TiO2 (titanium dioxide) (Pnma, no. 62) (under biaxial strain of +2% in the (010) plane) was studied in LDA, where its calculated minimum direct band gap equals 3.061 eV. Experiment gives unstrained TiO2 (anatase, I41/amd) a smallest direct gap of 3.5 eV.
empressite (AgTe) (under biaxial strain of -3.6% in the (001) plane) was studied in PET-OMAD-S+D3(BJ) (machine-learned potential) (remark: doubtful: it relaxed to a cell whose proportions differ from the given one's by over 8%), where its volume per atom equals 22.7 A^3/atom. Experiment gives unstrained AgTe (Pnma) a volume of 25.74 Å³/atom (diffraction).
Hf2ZrTaO8 (Amm2, no. 38) (-4.5% [010] uniaxial strain) was studied in PBEsol, where its longest Zr–neighbour distance in the first coordination sphere equals 2.389 Å and its mean strain normal to the load axis equals 1.731 %.
Within MACE-MPA-0 (machine-learned potential), Au3Cu3Sn2 (P-6m2, no. 187) is found to have a volume per atom of 17.5 A^3/atom.